DFT results

1. gallium chloride (GaCl3) in P-1, triclinic: r²SCAN+D3(BJ) (remark: doubtful) volume 29 Å³ per atom [lab value: GaCl3 (C2/m): volume = 29.31 Å³/atom (diffraction)]
2. HfSeTe in P3m1, trigonal: rVV10+SOC density of states within about 0.2 eV of the Fermi level 0.222 states/eV per atom
3. Cd3ZnS3Te in Pm, monoclinic, (010) in-plane biaxial strain of -0.5%: Stillinger-Weber (force field) lowest optical phonon at the zone centre (negative if imaginary) 79.67 cm⁻¹
4. Ru-Ir compound RuIr in P4/nmm, tetragonal, using the RuNi cell parameters: r²SCAN resistivity from phonons at 300 K (in the basal plane) 3.790 μΩ cm, resistivity from phonons at 300 K (along c) 4.728 μΩ cm, electron-phonon coupling constant λ 0.426, electrons' mean free path at 300 K 10.45 nm
5. Ti-Mo-Pd compound TiMoPd in P4/nmm, tetragonal, using the VMoPd cell parameters: rMS-RPBEl density of states within about 0.2 eV of the Fermi level 0.626 states/eV per atom
6. lanthanum palladium copper germanide (La2PdCuGe2) in P-6m2, hexagonal, ε_[1-100] = +0.8%, uniaxial: r²SCAN lattice constant a 4.335 Å, lattice constant c 8.435 Å, density 7.215 g/cm³, mean distance to the nearest neighbour 2.746 Å, shortest distance from La to its first shell of neighbours 3.253 Å, longest distance from La to its first shell of neighbours 3.286 Å
7. chalcopyrite LiInS2 in I-42d, tetragonal: r²SCAN volume 23 Å³ per atom [lab value: LiInS2 (Pna21): volume = 22.43 Å³/atom (diffraction)]
8. SiSbTe3 in R-3, rhombohedral: optB86b-vdW volume 32 Å³ per atom
9. lithium ruthenium chloride (LiRuCl6) in P-1, triclinic: HSE06 net magnetic moment 0.0 μB per atom
10. Ca-Bi compound Ca3Bi2 in P-3m1, trigonal: HSE06 computed smallest direct gap 0.826 eV
11. BaAl2O4 in C2, -3.6% uniaxial strain along [001]: r²SCAN lowest optical phonon at the zone centre (negative if imaginary) 59.05 cm⁻¹, mean electronic relative permittivity 2.866, long-wavelength refractive index (mean over directions) 1.693 [lab value: unstrained BaAl2O4 (P63): refractive index = 1.683 (at 589 nm)]
12. Au-Sn compound Au5Sn in C2, monoclinic: r²SCAN formation energy 0.0 eV per atom [lab value: Au5Sn (ζ′, hcp, R32): formation enthalpy = -34.8 kJ/mol]
13. potassium rubidium fluoride (K3RbF4) in Cmmm, orthorhombic: PBEsol bulk modulus 32 GPa
14. ZrTe in P4/nmm, +1.2% biaxial strain in the (001) plane: r²SCAN+D3(BJ) energy relative to the unstrained cell 4.728 meV/atom, mean in-plane stress, positive in tension 2.362 GPa
15. potassium mercury telluride (K2HgTe2) in I4/mmm, tetragonal: r²SCAN computed band gap 1.7 eV
16. P4O2S2TeSe in Cm, monoclinic: HSE06+D3(BJ) (remark: without LO-TO splitting) highest zone-center phonon frequency 809 cm⁻¹
17. TiAs2O6F2 in P-3, trigonal: SevenNet-0+D3(BJ) (machine-learned potential) formation energy -1.9 eV per atom
18. Ti2CoAl8 in P4/mmm: MACE-MPA-0 (machine-learned potential) volume 15 Å³ per atom
19. barium tin fluoride (BaSnF6) in Fm-3m, cubic, under biaxial strain of +1.6% in the (001) plane, other dimensions fixed: DD-r²SCANH+SOC computed smallest direct gap 12.78 eV
20. cesium silver chloride (CsAg2Cl3) in Immm, orthorhombic: r²SCAN+D3(BJ)-ATM+SOC computed band gap 2.1 eV
21. Ti3Pt2Au in P4/mmm, on the lattice of Sc3Pt2Au: PBEsol density of states within about 0.2 eV of the Fermi level 1.527 states/eV per atom, spin polarisation near the Fermi level 12.62 %, largest spin moment on one atom 0.331 μB
22. TiSi3O8 in Pmmm, orthorhombic: PBEsol volume 9 Å³ per atom
23. Zn-Zr compound ZnZr3 in Pmmn, orthorhombic: HSE06 (remark: doubtful: it includes the strain energy of another functional's geometry) formation energy -0.1 eV per atom
24. Zr2AlN in R3m: vdW-DF2 volume 17 Å³ per atom